Calculated properties

* PdSe2 (Pa-3), started as pyrite: r2SCAN+rVV10 mean atomic volume 19.9 Å3/atom [experiment: PdSe2 (Pbca): volume = 21.20 Å³/atom (diffraction)]
* MgZn3S2Se2 (P3m1), -0.75% uniaxial strain along [0001]: MACE-MPA-0 (machine-learned potential) softest optical mode frequency at q = 0 (negative if unstable) 43.94 cm⁻¹
* orthorhombic LiK5S6 (Amm2, No. 38): PBE mean atomic volume 30.1 Å3/atom
* spinel Ga2CdO4: GFN1-xTB (tight binding) mean atomic volume 12.3 Å3/atom